First-principles data

## sphalerite-type CdTe
PBEsol results
remark: doubtful
average high-frequency dielectric constant: 9.302
orientationally averaged refractive index in the long-wavelength limit: 3.050
experiment: electronic permittivity 7.21 (sphalerite), refractive index 2.6 (zincblende, infrared)

## ordered Sc0.25In0.5Ga0.25N (space group P3m1, no. 156)
PBE results
remark: doubtful
average high-frequency dielectric constant: 7.681
orientationally averaged refractive index in the long-wavelength limit: 2.771

## Sn3SiO8 (space group C2/m)
PBE results
remark: doubtful
average high-frequency dielectric constant: 4.490
orientationally averaged refractive index in the long-wavelength limit: 2.119

## rocksalt MgSe (space group Fm-3m, no. 225)
PBE results
average high-frequency dielectric constant: 6.616
experiment: electronic permittivity 5.95 (rock-salt)

## ordered Ge0.75Si0.25O2 (space group R-3, no. 148), +2.4% (0001) biaxial strain, out-of-plane dimension fixed
PBEsol results
remark: doubtful
average high-frequency dielectric constant: 5.770
orientationally averaged refractive index in the long-wavelength limit: 2.402

## InCl (space group Cmcm, no. 63), under uniaxial strain of +2.4% in the [010] direction
PBEsol results
remark: doubtful
average high-frequency dielectric constant: 7.094
orientationally averaged refractive index in the long-wavelength limit: 2.663

## CaZnO2 (space group P3m1, no. 156)
PBE results
average high-frequency dielectric constant: 4.069
orientationally averaged refractive index in the long-wavelength limit: 2.017

## β-Si3N4, starting from the P63 structure
r2SCAN results
average high-frequency dielectric constant: 4.013
experiment: electronic permittivity 4

## TiCl4 (space group C2/c, no. 15)
r2SCAN+D3(BJ) results
average high-frequency dielectric constant: 3.777
orientationally averaged refractive index in the long-wavelength limit: 1.943

## Ga6PN5 (space group P31m), +1.5% biaxial strain in the (0001) plane, other dimensions held
r2SCAN results
average high-frequency dielectric constant: 6.547

## ZrNF (space group F-43m), +1% uniaxial strain along [001], other dimensions held
PBE results
average high-frequency dielectric constant: 6.760

## ordered SnS1.5Se0.5 (space group Cm, no. 8), +1.5% biaxial strain parallel to (100)
PBE+D3(BJ) results
remark: doubtful
average high-frequency dielectric constant: 9.485
orientationally averaged refractive index in the long-wavelength limit: 3.080

## Sc3Al2InN6 (space group C2/m, no. 12)
r2SCAN results
remark: doubtful
average high-frequency dielectric constant: 7.794

## Cs2AgSbCl6 double perovskite (space group Fm-3m), -1.5% biaxial strain in the (001) plane
PBEsol results
average high-frequency dielectric constant: 4.924
orientationally averaged refractive index in the long-wavelength limit: 2.219
signed birefringence (nε − nω): -0.058

## t-HfO2
PBEsol results
average high-frequency dielectric constant: 5.133
orientationally averaged refractive index in the long-wavelength limit: 2.266
signed birefringence (nε − nω): -0.105
experiment: HfO2 (phase not stated): electronic permittivity 4 (refractive index squared), refractive index 1.95 (infrared)

## ordered GaSe0.5S0.5 (space group P63mc, no. 186), +2% strain along [1-100], no Poisson relaxation
PBE+D3(BJ) results
remark: doubtful
average high-frequency dielectric constant: 7.167
orientationally averaged refractive index in the long-wavelength limit: 2.677
experiment: unstrained GaSe0.5S0.5 (alloy, P63/mmc): electronic permittivity 6.21 (single-oscillator fit of optical refractive index)

## cubic ZnTe
PBEsol results
remark: doubtful
average high-frequency dielectric constant: 9.125
orientationally averaged refractive index in the long-wavelength limit: 3.021
experiment: electronic permittivity 7.3 (cubic, 300 K), refractive index 2.719 (at 2000 nm, 293 K, recommended fit to published measurements)

## GaYN2 (space group P3m1, no. 156)
PBEsol results
remark: doubtful
average high-frequency dielectric constant: 7.362
orientationally averaged refractive index in the long-wavelength limit: 2.713

## ordered Mg0.5Cd0.25Zn0.25O (space group P3m1, no. 156), +3.6% (11-20) biaxial strain, out-of-plane dimension fixed
PBE results
remark: doubtful
average high-frequency dielectric constant: 4.563
orientationally averaged refractive index in the long-wavelength limit: 2.136

## rocksalt CaTe (space group Fm-3m, no. 225)
revPBE results
average high-frequency dielectric constant: 6.389
orientationally averaged refractive index in the long-wavelength limit: 2.528
signed birefringence (nε − nω): 0.000

## ZrSiC2 (space group P3m1, no. 156), +1.6% biaxial strain parallel to (0001)
PBEsol results
remark: doubtful
average high-frequency dielectric constant: 15.06
orientationally averaged refractive index in the long-wavelength limit: 3.881

## O1-NiO2 (space group P-3m1, no. 164), -1.5% biaxial strain parallel to (0001)
PBE+D3(BJ) results
remark: doubtful
average high-frequency dielectric constant: 12.30

## vacancy-ordered double perovskite Cs2ZrCl6
PBEsol results
average high-frequency dielectric constant: 2.786
orientationally averaged refractive index in the long-wavelength limit: 1.669
signed birefringence (nε − nω): 0.000

## perovskite KMgF3 (space group Pm-3m)
PBE results
average high-frequency dielectric constant: 2.071
orientationally averaged refractive index in the long-wavelength limit: 1.439
signed birefringence (nε − nω): 0.000
experiment: electronic permittivity 2.04 (cubic perovskite), refractive index 1.404 (powder, at 589 nm, grain immersion)